Computed values

Task: estimate the LDA result for boron arsenide (BAs) (space group No. 194) (+4.5% [11-20] uniaxial strain) (remark: without LO-TO splitting).
Answer: top zone-centre optical mode 810 cm-1
When unstrained BAs (zinc blende, F-43m) is measured, the highest zone-centre phonon is 698 cm⁻¹ (single crystal, 294 K, Raman spectroscopy).

Task: estimate the PET-OMat-S+D3(BJ) (machine-learned potential) result for Al2NP (space group No. 160) ((0001)-plane biaxial strain: -1.2%) (remark: without LO-TO splitting).
Answer: top zone-centre optical mode 655 cm-1

Task: estimate the PBEsol result for Ga3As2Sb (space group No. 44) (remark: without LO-TO splitting).
Answer: top zone-centre optical mode 265 cm-1

Q: What does PBE give for Al3Sb2Bi (space group I-4m2) (remark: without LO-TO splitting)?
A: The top zone-centre optical mode is 316 cm-1.